compound & symmetry & case & method & remark & result & experiment \\
\hline
ordered Nb₂BSn₀.₅Ge₀.₅ & P-6m2, hexagonal & - & SCAN & - & formation energy -0.5 eV per atom & - \\
full-Heusler MnCo₂Ge & - & at a pressure of 10 GPa & PET-OMat-S (machine-learned potential) & - & volume 11 Å³ per atom & - \\
barium yttrium sulfide (Ba₃Y₂S₆) & I4/mmm, tetragonal & - & HSE06 & - & theoretical band gap 2.6 eV & - \\
MoSi2-type Ti₂Pd & I4/mmm, tetragonal & - & HSE06 & without LO-TO splitting & highest zone-center phonon frequency 325 cm⁻¹ & - \\
silver aluminum oxide (AgAlO₂) & P3m1, trigonal & - & r²SCAN+D3(BJ) & without LO-TO splitting & highest zone-center phonon frequency 690 cm⁻¹ & AgAlO2 (3-layer polytype, R-3m): highest zone-centre phonon 711 cm⁻¹ (powder, Raman) \\
titanium vanadium silicide (Ti₂VSi₂) & P4/mbm, tetragonal & +0.5% [110] uniaxial strain & HSE06 & - & density of states within about 0.2 eV of the Fermi level 0.356 states/eV per atom; energy relative to the unstrained cell 0.331 meV/atom; uniaxial stress, positive in tension 1.479 GPa & - \\
ordered FrCdBr₀.₅Cl₂.₅ & Amm2, orthorhombic & - & LDA+U & - & hole mass (harmonic mean over directions) 1.296 m_e & - \\
Fr₃CsAt₄ & Im-3m, cubic & - & PBEsol & - & formation energy -1.5 eV per atom & - \\